According to r2SCAN+rVV10, Ti2CO2 (Cm) has an atomic volume of 10.9 Å³ per atom. At the optB86b-vdW level, tetragonal TlInSe2 (I4/mcm) shows an atomic volume of 28.0 Å³ per atom. Experimentally, it has a volume of 27.77 Å³/atom (diffraction). According to r2SCAN, the Sc-Zr-Ru compound Sc2ZrRu (Cmcm) has an atomic volume of 20.9 Å³ per atom. According to r2SCAN, Fe2NiGa4 (I4/mmm) has an atomic volume of 13.7 Å³ per atom. At the HSE06 level, MgOs2O6 (magnesium osmium oxide) (Pnn2) shows an atomic volume of 11.4 Å³ per atom. At the r2SCAN level, the Ca-Ti-Rh-Sn compound Ca3TiRh4Sn12 (P4_2/mcm) shows an atomic volume of 23.1 Å³ per atom. According to r2SCAN+U, SrFe12O19 (P63/mmc) has an atomic volume of 10.9 Å³ per atom. When it is measured, the volume is 10.39 Å³/atom (diffraction). According to r2SCAN, Li2MoTe3 (lithium molybdenum telluride) (P1) has an atomic volume of 27.9 Å³ per atom. At the r2SCAN level, GaHf2O4 (gallium hafnium oxide) (P1) shows an atomic volume of 12.9 Å³ per atom. At the r2SCAN level, Ag4RuO5 (silver ruthenium oxide) (P-1) shows an atomic volume of 14.6 Å³ per atom. According to HSE06+D3, CoMoF7 (P-1) has an atomic volume of 13.5 Å³ per atom. According to r2SCAN, MnAlSi2 (manganese aluminum silicide) (P2_1/c) has an atomic volume of 13.6 Å³ per atom. According to r2SCAN, RhOCl (P63mc) has an atomic volume of 15.3 Å³ per atom. At the r2SCAN level, W7Ge3 (tungsten germanide) (P2_1/m) shows an atomic volume of 18.0 Å³ per atom. According to r2SCAN, the Ta-Rh-Cu compound TaRhCu (Pnma) has an atomic volume of 14.5 Å³ per atom. According to r2SCAN, TaNbSi2N6 (P21/c) has an atomic volume of 11.1 Å³ per atom. According to r2SCAN, Sc2Ag3Ge3 (scandium silver germanide) (Pmmn) has an atomic volume of 18.3 Å³ per atom. At the r2SCAN+rVV10 level, Bi2CrSbS6 (Pmn2_1) shows an atomic volume of 23.6 Å³ per atom. At the r2SCAN level, ScInN2 (P2/m) shows an atomic volume of 13.4 Å³ per atom. According to r2SCAN+rVV10, TaNb2Se5 (tantalum niobium selenide) (C222_1) has an atomic volume of 21.2 Å³ per atom. At the r2SCAN+rVV10 level, CaMn2P2 (calcium manganese phosphide) (I4/mmm) shows an atomic volume of 18.0 Å³ per atom. At the r2SCAN level, SmCo4B (P6/mmm) shows an atomic volume of 12.5 Å³ per atom. According to r2SCAN, BiIn3Te6 (bismuth indium telluride) (P-1) has an atomic volume of 38.6 Å³ per atom. At the r2SCAN level, the Cs-Au-Bi compound Cs3Au3Bi2 (C2/m) shows an atomic volume of 42.7 Å³ per atom. According to r2SCAN, ZnW2O5 (zinc tungsten oxide) (P3m1) has an atomic volume of 11.1 Å³ per atom. At the r2SCAN+rVV10 level, HfSbPS6 (P-1) shows an atomic volume of 24.0 Å³ per atom. According to r2SCAN+U+rVV10, FeBrCl2 (C2/c) has an atomic volume of 26.6 Å³ per atom. According to r2SCAN, CaSi10N14 (P3m1) has an atomic volume of 10.0 Å³ per atom. At the r2SCAN level, SrNbN2 (strontium niobium nitride) (Pmmn) shows an atomic volume of 15.1 Å³ per atom. According to r2SCAN, Sr3LaScAs4 (strontium lanthanum scandium arsenide) (P2_1/m) has an atomic volume of 30.2 Å³ per atom. At the r2SCAN level, ZrRuB2 (zirconium ruthenium boride) (Pnma) shows an atomic volume of 11.4 Å³ per atom. At the r2SCAN level, LiHf4As3 (lithium hafnium arsenide) (P-31m) shows an atomic volume of 17.9 Å³ per atom.